Calculated properties

lanthanum gadolinium chloride LaGdCl6 (space group R3)
functional: r2SCAN+U ΔSCF, scaled to measurement
est. first 4f-to-5d transition energy of Ce(III) in absorption: 3.65 eV

ScTc4Ge2 (space group P42/mnm), interstitial He
functional: DFT-r2SCAN
net cell magnetic moment change ΔM for one added He atom: 0.00 Bohr magnetons

Ag3AsO4 (space group I-42m)
functional: DFT-HSE06
calculated minimum direct band gap: 1.66 eV
calculated E_g (with SOC): 1.25 eV
experiment: Ag3AsO4 (P-43n): band gap 1.6 eV (powder), optical gap 1.55 eV (from a Tauc plot for direct transitions, at an unstated temperature, by diffuse reflectance, on a powder)

Sr2(CO3)(OH)2 (space group Cmcm)
functional: HSE06+D3
magnetization M: 0.00 μ_B/atom

yttrium indium nitride YInN2 (space group P3m1), neutral indium vacancy, under indium-rich conditions
functional: DFT-r2SCAN
defect formation energy: 3.92 eV

TiCoNi13Zn8GaAl6 (space group Amm2)
functional: DFT-r2SCAN
cell volume per atom: 11.9 Å3/atom

hafnium platinum nitride Hf2PtN (space group Cmcm), (150) surface plane
functional: DFT-r2SCAN
work function φ: 3.56 eV

LiSr15(O2)16 (space group C2)
functional: r2SCAN0
enthalpy of formation: -1.97 eV per atom

(112)-oriented Zn2SeS surface (space group P-4m2)
functional: r2SCAN+rVV10
surface energy: 0.61 J m-2

lepidocrocite (iron oxyhydroxide) (space group Cmc2_1), element: Li
functional: r2SCAN+U
Li insertion capacity: 145 mAh/g

mercury scandium hafnium nitride HgSc2Hf2N3 (space group P6_3/mmc)
functional: DFT (LDA)
shear modulus: 113 GPa
elastic modulus (E): 285 GPa

barium gallium germanide Ba4Ga8Ge15 (space group I-42m)
functional: DFT-r2SCAN
magnetization M: 0.00 μ_B/atom

HgInGaSnP4 (space group I-4)
functional: r2SCAN+rVV10
mass per unit volume: 5.47 g cm⁻³
energy relative to competing phases: 31 meV per atom
atomization energy per atom: 3.22 eV per atom

Ca5Au2Tl4 intermetallic (space group Pbam), (120) surface plane
functional: DFT-r2SCAN
surface energy: 0.78 J m-2

NaLuP2S6 (space group C2)
functional: DD-r2SCANH with spin-orbit coupling
minimum direct energy gap less the fundamental gap with the dielectric-dependent hybrid DD-r²SCANH: 0.03 eV

titanium aluminum germanide TiAl2Ge (space group I4/mmm), (112) surface plane
functional: DFT-r2SCAN
work function φ: 4.28 eV